DFT results

HSE run on Ga7Te10 [R32], V substituting for Te (site 4 of 5), 1 in 20 finished: computed largest Eg near the Fermi energy = 0.830 eV, computed E_gap (HOMO-LUMO) = 0.830 eV, net μ_spin per cell = 3 Bohr magnetons, largest atomic spin magnetic moment = 2.584 Bohr magnetons
r²SCAN run on Ga2Te5 [I4/m] finished: computed largest Eg near the Fermi energy = 1.302 eV, computed E_gap (HOMO-LUMO) = 1.302 eV; vs measured: Ga2Te5 (I4/m): smallest direct gap = 1.36 eV (film, optical absorption corrected for scattering)
optB88-vdW run on Hf3Zn3N [Fd-3m], Y substituting for Hf, 1 in 12 (remark: doubtful: it includes the strain energy of another functional's geometry) finished: ΔE_sub = 0.27 eV
HSE run on Si4PN3 [C2/m] finished: 50th-percentile optical transition energy = 6.686 eV, energy relative to the composition-weighted average of SiN and SiP in their Pnnm forms = 280.8 meV per atom